First-principles data

We ran G₀W₀@HSE06 on As1 K2 O5 V1 (space group Pm) (start: HSE06) and found that its least direct gap by G0W0 from HSE06 is 4.34 eV and its excess of the least direct gap over the band gap by G0W0 from HSE06 is 0.03 eV. When Au1 Ga1 Te2 (space group I-42d) (start: HSE06) is calculated with G₀W₀@HSE06, the least direct gap by G0W0 from HSE06 is 0.37 eV and the excess of the least direct gap over the band gap by G0W0 from HSE06 is 0.00 eV. When KCaBi (space group P4/nmm) (start: HSE06) is calculated with G₀W₀@HSE06, the least direct gap by G0W0 from HSE06 is 2.08 eV and the excess of the least direct gap over the band gap by G0W0 from HSE06 is 0.12 eV. When H6 Ir1 K2 Tl1 (space group Fm-3m) (start: HSE06) is calculated with G₀W₀@HSE06, the least direct gap by G0W0 from HSE06 is 3.64 eV and the excess of the least direct gap over the band gap by G0W0 from HSE06 is 0.03 eV. We ran G₀W₀@HSE06 on Cl4 K2 Pd1 (space group P4/mmm) and found that its least direct gap by G0W0 from HSE06 is 4.87 eV and its excess of the least direct gap over the band gap by G0W0 from HSE06 is 0.17 eV. As measured, Cl4 K2 Pd1 (P4/mmm) has an optical gap of 1.83 eV (single crystal, 8 K, optical absorption). We ran G₀W₀@HSE06 on LiTaIrIn (space group F-43m) (start: HSE06) and found that its least direct gap by G0W0 from HSE06 is 1.84 eV and its excess of the least direct gap over the band gap by G0W0 from HSE06 is 0.58 eV. We ran G₀W₀@HSE06 on Bi4 Cl1 O8 Ta1 (space group P4/mmm) and found that its least direct gap by G0W0 from HSE06 is 3.27 eV and its excess of the least direct gap over the band gap by G0W0 from HSE06 is 0.43 eV. When O1 Rb2 (space group P42/mnm) (start: HSE06) is calculated with G₀W₀@HSE06, the least direct gap by G0W0 from HSE06 is 2.43 eV and the excess of the least direct gap over the band gap by G0W0 from HSE06 is 0.14 eV. We ran G₀W₀@HSE06 on Cs2 H17 (space group Pmm2) and found that its least direct gap by G0W0 from HSE06 is 5.75 eV and its excess of the least direct gap over the band gap by G0W0 from HSE06 is 0.00 eV. When Cs1 H1 Se1 (space group P4/nmm) (start: HSE06) is calculated with G₀W₀@HSE06, the least direct gap by G0W0 from HSE06 is 5.17 eV and the excess of the least direct gap over the band gap by G0W0 from HSE06 is 0.20 eV. We ran G₀W₀@HSE06 on K3 P1 (space group P63/mmc) (start: HSE06) and found that its least direct gap by G0W0 from HSE06 is 1.30 eV and its excess of the least direct gap over the band gap by G0W0 from HSE06 is 0.05 eV. We ran G₀W₀@HSE06 on K1 O3 Sb1 (space group Fd-3m) and found that its least direct gap by G0W0 from HSE06 is 4.74 eV and its excess of the least direct gap over the band gap by G0W0 from HSE06 is 0.25 eV.